When monoclinic CdSr3F8 [#12] is calculated with PBE+D3, the atomic volume is 16.0 Å^3/atom. We ran PBE on trigonal W2MoO9 [#164] (remark: doubtful) and found that its harmonic average of the effective mass of holes over crystal directions is 1.733 m_e. When monoclinic AgH4AsO4 [#10] is calculated with PBE+D3(BJ), the lattice parameter along the a axis is 4.488 Å, the b lattice parameter is 3.403 Å, the unit cell dimension c is 6.525 Å, the ρ is 4.180 g/cm3, the average nearest-neighbor distance ⟨dNN⟩ is 1.242 Å and the ∠(a, c) of the conventional cell is 90.17 degrees. When orthorhombic Mg2AuIn [#25] (+1% (010) biaxial strain) is calculated with PBE, the density of states within about 0.2 eV of the Fermi energy is 0.336 states/eV per atom, the average band velocity magnitude at EF is 9.949 10⁵ m/s and the average of the two in-plane principal stresses (tension taken as positive) is 0.697 GPa. We ran LDA on rhombohedral Zr3V2CN4 [#166] (cell parameters taken from Ti3V2CN4) and found that its density of states within about 0.2 eV of the Fermi energy is 0.363 states/eV per atom. When orthorhombic ordered In0.75Al0.25P0.5As0.5 [#38] (Amm2 ordering, 42% unlike pairs) is calculated with PET-OMat-S (machine-learned potential), the atomic volume is 26.4 Å^3/atom. We ran LDA on trigonal Sc2Ge2Se5 [#164] and found that its me* is 0.23 m_e. We ran r2SCAN on tetragonal TiTaCoAl5 [#123] and found that its atomic volume is 14.9 Å^3/atom. When Co4HfZrSi4 [C2/m] is calculated with r2SCAN, the lattice parameter along the a axis is 10.27 Å, the b lattice parameter is 3.708 Å, the unit cell dimension c is 7.417 Å, the ρ is 7.788 g/cm3, the average nearest-neighbor distance ⟨dNN⟩ is 2.348 Å and the ∠(a, c) of the conventional cell is 111.2 degrees. When Suzuki phase Na6MnCl8 (uniaxial strain ε = +3% along [110]) is calculated with LDA (remark: doubtful), the me* is 8.36 m_e. We ran HSE06 on rhombohedral Li2TiTeO6 [#146] (cell parameters taken from Li2ZrTeO6) and found that its theoretical min. direct gap is 3.873 eV. Experiment gives unstrained Li2TiTeO6 (Pnn2) a band gap of 3.67 eV. We ran optB88-vdW on tetragonal Sc2AsPO8 [#119] and found that its theoretical energy gap is 3.80 eV.